Benchmark for CeCu2Si2 (I4/mmm)

### Volume
| source | value | notes |
|---|---|---|
| expt. | 16.59 Å³/atom | 198 K, diffraction |
| r2SCAN | 16.13 Å³/atom | calculated |
| optB86b-vdW | 16.21 Å³/atom | calculated |
| r2SCAN, at 300 K with vibrations | 16.61 Å³/atom | calculated |
| OFR2 | 15.93 Å³/atom | calculated |
| PBE0 | 16.72 Å³/atom | calculated |
| SCAN | 15.8 Å³/atom | calculated |
| LDA | 15.39 Å³/atom | calculated |
| MACE-MPA-0 (machine-learned potential) | 16.51 Å³/atom | calculated |
| PBEsol | 15.79 Å³/atom | calculated |
| HSE06+D3 | 15.84 Å³/atom | calculated |
| BLYP | 17.46 Å³/atom | calculated |
| HSE06 | 16.14 Å³/atom | calculated |
| BEEF-vdW | 16.74 Å³/atom | calculated |
| PBE | 16.4 Å³/atom | calculated |

### Debye temperature
| source | value | notes |
|---|---|---|
| expt. | 200 K | approximate |
| r2SCAN | 446 K | calculated |

### Bulk modulus
| source | value | notes |
|---|---|---|
| expt. | 110 GPa | - |
| expt. | 120 GPa | - |
| expt. | 125 GPa | - |
| expt. | 112 GPa | powder, synchrotron X-ray equation of state in a diamond-anvil cell |
| r2SCAN+D3 | 119 GPa | calculated |
| r2SCAN, Reuss's bound at 300 K | 108 GPa | calculated |
| PBEsol | 129 GPa | calculated |
| r2SCAN+rVV10 | 117 GPa | calculated |
| OFR2 | 124 GPa | calculated |
| r2SCAN | 113 GPa | calculated |
| LDA | 138 GPa | calculated |
| rev-vdW-DF2 | 117 GPa | calculated |
| PBE | 114 GPa | calculated |
| PBEsol, Reuss's bound at 300 K, on the crystal relaxed again in that | 121 GPa | calculated |
| optB86b-vdW | 119 GPa | calculated |
| r2SCAN+D4 | 117 GPa | calculated |
| revPBE+D3 | 134 GPa | calculated |
| HSE06 | 109 GPa | calculated |

### Lattice constant a
| source | value | notes |
|---|---|---|
| expt. | 4.105 Å | ThCr2Si2 type |
| expt. | 4.103 Å | ThCr2Si2 type, polycrystal, cast sample, <200 ppm Fe, X-ray Guinier powder |
| expt. | 4.1 Å | X-ray powder diffraction |
| r2SCAN+D3 | 4.036 Å | calculated |
| LDA | 4.005 Å | calculated |
| PBE0 | 4.101 Å | calculated |
| revPBE+D3 | 3.991 Å | calculated |
| r2SCAN+rVV10 | 4.05 Å | calculated |
| vdW-DF-cx | 4.054 Å | calculated |
| B3LYP | 4.173 Å | calculated |
| r2SCAN | 4.066 Å | calculated |
| PBE | 4.084 Å | calculated |
| HSE06 | 4.104 Å | calculated |
| vdW-DF2 | 4.219 Å | calculated |
| PBEsol | 4.032 Å | calculated |
| optB88-vdW | 4.104 Å | calculated |
| r2SCANh | 4.093 Å | calculated |

### Lattice constant c
| source | value | notes |
|---|---|---|
| expt. | 9.921 Å | ThCr2Si2 type, polycrystal, sample with 2000 ppm Fe, X-ray Guinier powder |
| expt. | 9.93 Å | ThCr2Si2 type, 298 K |
| revTPSS | 9.694 Å | calculated |
| PBEsol | 9.702 Å | calculated |
| HSE06 | 9.943 Å | calculated |
| optB88-vdW | 9.831 Å | calculated |
| PBE0 | 9.937 Å | calculated |
| r2SCAN | 9.748 Å | calculated |
| PBE | 9.835 Å | calculated |
| revPBE+D3 | 9.679 Å | calculated |
| LDA | 9.596 Å | calculated |
| rev-vdW-DF2 | 9.777 Å | calculated |
| revPBE | 9.914 Å | calculated |
| r2SCAN+rVV10 | 9.893 Å | calculated |
| r2SCAN+D3 | 9.864 Å | calculated |
| BEEF-vdW | 9.954 Å | calculated |

### Band gap
| source | value | notes |
|---|---|---|
| expt. | 0 eV | a metal, no gap |
| MS2 | 0.00 eV | calculated |
| PBEsol+SOC | 0.00 eV | calculated |
| HISS | 0.00 eV | calculated |
| rev-vdW-DF2 | 0.00 eV | calculated |
| HSE06 | 0.00 eV | calculated |
| r2SCAN | 0.00 eV | calculated |
| r2SCAN-L | 0.00 eV | calculated |
| LDA | 0.00 eV | calculated |
| PBE | 0.00 eV | calculated |
| MS-PBEl | 0.00 eV | calculated |
| r2SCAN+D3(BJ)+SOC | 0.00 eV | calculated |
| MS1 | 0.00 eV | calculated |
| SCAN | 0.00 eV | calculated |
| PBEsol | 0.00 eV | calculated |